Calculated properties

r2SCAN gives Ni4YGe2 (P4_2/mnm, no. 136) a Ge 4p electron count per atom (filled states) of 3.2 and a normalized first moment of the occupied Ge 4p projected density of states about EF of -3.82 eV.
r2SCAN gives LaNiBN (P4/nmm) an imaginary part of the interband dielectric function at 0.5 eV of 29, an imaginary part of the interband dielectric function at 0.75 eV of 36, an imaginary part of the interband dielectric function at 1 eV of 15, an imaginary part of the interband dielectric function at 1.25 eV of 6.4, an imaginary part of the interband dielectric function at 1.5 eV of 3.8 and an imaginary part of the interband dielectric function at 2 eV of 7.8.
r2SCAN predicts that Ti4Tl2O9 (C2/m, no. 12) has a mean Bader atomic volume of thallium of 28.2 Å3, a mean Bader atomic volume of titanium of 7.1 Å3 and a mean Bader atomic volume of oxygen of 13.9 Å3.
HSE06 predicts that SiO2 (Fd-3m) has a calculated E_gap of 7.16 eV. Experimentally, SiO2 (amorphous) has a band gap of 8.8 eV (photoconductivity threshold taken as the gap).
r2SCAN + SOC predicts that Tl3TaPo4 (I-43m, no. 217) has a hole-band spin splitting of 5 meV, a spin-splitting energy ΔE (CB) of 170 meV and a k-linear conduction-band spin-splitting coefficient of 1.8 eV Å.
r2SCAN gives KPtTeO6 (P312) a volume per atom of 15.7 A^3/atom.
r2SCAN gives MnHfP (Pnma, no. 62) a magnetization M of 0.69 μB per atom. Measurements on it find a saturation moment per atom of 0.6667 μB (orthorhombic TiNiSi-type, 2 K, magnetometry).
r2SCAN+rVV10 gives RuAg3Cl8 (C222, no. 21) a volume per atom of 23.9 A^3/atom.
HSE06 predicts that YMnTeO6 (C2/c) has a calculated E_gap of 3.20 eV.
r2SCAN gives PuMn2Ac3N6 (C2/m, no. 12) a D(EF) with spin-orbit interaction of 0.27 per eV per atom.
r2SCAN gives recoil-free γ-ray resonance absorption by tin-119 in Sn6Rh7Hf4 (Im-3m, no. 229) a Sn isomer shift relative to CaSnO3 or SnO2 of 1.51 mm/s, a quadrupole splitting ΔEQ of Sn of -0.29 mm/s, an electric field gradient Vzz at Sn of 3.51 ×10²¹ V/m² and a η of the EFG at Sn of 0.00.
r2SCAN gives Ti2BaF10 (C2/c, no. 15) a modulus of rigidity (G) of 21.2 GPa, a Young's modulus of 55.9 GPa, a transverse contraction ratio of 0.32, a theoretical density of 3.95 g/cm^3, a bulk modulus −V(∂P/∂V) of 51.4 GPa and a universal anisotropy index (5G_V/GR + KV/KR − 6) of 2.0.